Simulation summary

TiO2 (space group P6222) / GGA-PBEsol / volume per atom 19.8 Å3/atom [experimental value: TiO2 (P42/mnm): volume = 10.40 Å³/atom (diffraction)]
LuBiTi2O6 (lutetium bismuth titanium oxide) (space group P4/mmm, no. 123), under an applied pressure of 6 GPa / r²SCAN / volume per atom 11.5 Å3/atom
SnSi3C2Ge2 (space group Pm, no. 6), biaxially strained by +1.6% in the (010) plane / GFN1-xTB (tight binding) / volume per atom 17.4 Å3/atom
ordered TiS0.5Se1.5 (space group P3m1, no. 156) / PBE+D3(BJ) / volume per atom 19.9 Å3/atom
HfNb2TiO8 (space group Cmm2), +1.5% biaxial strain in the (010) plane / GGA-PBEsol / volume per atom 11.9 Å3/atom
Fe3Co3Ga2C (iron cobalt gallium carbide) (space group P4mm, no. 99), biaxially strained by +1% in the (001) plane / GGA-PBE / volume per atom 11.3 Å3/atom
ordered Ge2.5Si0.5N4 (space group I-4, no. 82), biaxially strained by -1% in the (001) plane / PET-OMAD-S (machine-learned potential) / volume per atom 10.9 Å3/atom
KLiTe2 (space group P63/mmc), at 6 GPa / r²SCAN / volume per atom 28.5 Å3/atom
LuPb2NbO6 (space group P4/mmm) / GGA-PBEsol / volume per atom 14.1 Å3/atom
K2WAgBr6 (space group Fm-3m), at 1 GPa / GGA-PBEsol / volume per atom 28.7 Å3/atom
AlBN2 (space group R3m, no. 160) / GGA-PBEsol / volume per atom 8.2 Å3/atom
Ga2InAs2Sb (space group Imm2, no. 44), biaxially strained by +1% in the (001) plane / r²SCAN / volume per atom 26.8 Å3/atom
IrSe2 (iridium selenide) (space group P-3m1, no. 164), biaxially strained by +1.2% in the (0001) plane / rev-vdW-DF2 / volume per atom 20.5 Å3/atom [experimental value: unstrained IrSe2 (Pnma): volume = 19.35 Å³/atom (diffraction)]
intermetallic ScOs2 (space group P63/mmc, no. 194), +0.5% [1-100] uniaxial strain / GGA-PBE / volume per atom 16.8 Å3/atom
GaAs (gallium arsenide) / r²SCAN / volume per atom 22.7 Å3/atom [experimental value: volume = 22.59 Å³/atom (diffraction)]
Na6PBi (space group P-6m2) / PET-MAD-S 1.6 (machine-learned potential) / volume per atom 26.8 Å3/atom
LaScO3 (space group R-3c), at 3 GPa / SevenNet-0 (machine-learned potential) / volume per atom 13.3 Å3/atom [experimental value: LaScO3 (Pnma) at ambient pressure: volume = 13.31 Å³/atom (diffraction)]
ordered Hf0.75Ti0.25O2 (space group P-4m2, no. 115), under an applied pressure of 4 GPa / PET-OMat-S (machine-learned potential) / volume per atom 10.7 Å3/atom
ordered Mg0.375Zn0.625Te (space group Pmm2, no. 25), Pmm2 ordered phase, 54% dissimilar pairs / r²SCAN / volume per atom 30.5 Å3/atom
intermetallic TaW4 (space group C2/m, no. 12), biaxially strained by -2.4% in the (001) plane / GGA-PBE / volume per atom 16.0 Å3/atom
LaScTaNbO8 (space group P2) / GGA-PBEsol / volume per atom 12.6 Å3/atom
CrCoAs (chromium cobalt arsenide) (space group P4/nmm, no. 129), biaxially strained by +3% in the (001) plane / PET-OMat-S (machine-learned potential) / volume per atom 13.7 Å3/atom
CuInO2 (copper indium oxide) (space group P4mm, no. 99), under an applied pressure of 4 GPa / GGA-PBE / volume per atom 12.0 Å3/atom [experimental value: CuInO2 (R-3m) at ambient pressure: volume = 13.60 Å³/atom (diffraction)]
Bi3AlO6 (bismuth aluminum oxide) (space group R3, no. 146) / GGA-PBEsol / volume per atom 14.0 Å3/atom
antiperovskite ZnCo3C / GGA-PBE / volume per atom 10.4 Å3/atom
1T-TiSe2, under an applied pressure of 1 GPa / PBE+D3(BJ) / volume per atom 20.0 Å3/atom [experimental value: TiSe2 (P-3m1) at ambient pressure: volume = 21.80 Å³/atom (diffraction)]
FePtNi2 (space group C2/m) / EAM (force field) / volume per atom 11.6 Å3/atom
La2NiZnSb4 (lanthanum nickel zinc antimonide) (space group P-4m2, no. 115), biaxially strained by -0.8% in the (110) plane / GGA-PBEsol / volume per atom 23.8 Å3/atom
wurtzite AlAs (space group P63mc), +1% biaxial strain in the (0001) plane / PBE+D3(BJ) / volume per atom 23.2 Å3/atom [experimental value: unstrained AlAs (F-43m): volume = 22.67 Å³/atom (diffraction)]
Cs2SeBr6 (space group Fm-3m, no. 225), biaxially strained by -0.5% in the (001) plane / GGA-PBEsol / volume per atom 33.6 Å3/atom
InN (indium nitride) / GGA-PBEsol / volume per atom 15.4 Å3/atom [experimental value: volume = 15.39 Å³/atom (diffraction)]
Sn (space group Imma, no. 74) / CHGNet 0.3.0 (machine-learned potential) (remark: doubtful) / volume per atom 29.8 Å3/atom [experimental value: Sn (I41/amd): volume = 27.05 Å³/atom (diffraction)]